DFT results

With hybrid DFT (HSE06), we obtain for Sr2TiSnO6 (I4/m) (at 6 GPa) a calculated band-gap energy of 5.05 eV.
With HSEsol, we obtain for Mg4HfN4 (No. 215) a calculated band-gap energy of 3.54 eV.
With DFT (PBEsol), we obtain for zirconium(IV) silicate (No. 65) (at 5 GPa) a calculated band-gap energy of 1.39 eV. Measurements on ZrSiO4 (I41/amd) at ambient pressure find a band gap of 7.1 eV (estimate from synchrotron-excited luminescence spectra).
Calculations on ordered Mg0.4Zn0.6O (No. 160) with DFT (PBE) yield a calculated band-gap energy of 1.34 eV. In experiments on Mg0.4Zn0.6O (alloy, wurtzite, P63mc), the optical gap is 4.35 eV (film, 298 K, approximate, excitonic absorption edge, barrier layers, optical transmittance).